First-principles data

Compound & Symmetry & Case & Method & Remark & Volume [Å³ per atom] & measured \\
\hline
Ga2AlP2Sb & I-4m2 & at 4.5 GPa & DFT (PBEsol) & - & 21.6 & - \\
tetragonal ZrHfO4 & P-4m2, tetragonal & under 2.5 GPa & r2SCAN meta-GGA & - & 11.0 & - \\
tetrarooseveltite (BiAsO4) & - & - & r2SCAN+rVV10 & - & 12.5 & volume 12.58 Å³/atom (diffraction) \\
MnCo2Sn & Fm-3m & -1.5% biaxial strain in the (001) plane & HSE06 hybrid DFT & doubtful & 14.7 & unstrained MnCo2Sn (Fm-3m): volume 13.57 Å³/atom (diffraction) \\
AuPdSn & Imm2 & - & MACE-MPA-0 (machine-learned potential) & - & 20.8 & - \\
trigonal Ge5Sn & P-3m1, trigonal & - & DFT (PBEsol) & - & 24.7 & - \\
GeSn2Se6 & C2/m & - & SCAN+rVV10 & - & 25.5 & - \\
Cu2CdPbS2Se2 & C2 & - & PET-MAD-S 1.6 (machine-learned potential) & - & 23.7 & - \\
SnGeSTe & Pmn21 & - & r2SCAN+rVV10 & - & 26.7 & - \\
tetragonal Sn8Mg & I4/mmm, tetragonal & - & PET-OMat-S (machine-learned potential) & - & 26.9 & - \\
rhombohedral Pb4Ge3Sn & R3m, rhombohedral & - & HSE06 hybrid DFT & - & 33.4 & - \\
orthorhombic AlRhTa & Imma, orthorhombic & - & DFT (PBEsol) & - & 14.9 & - \\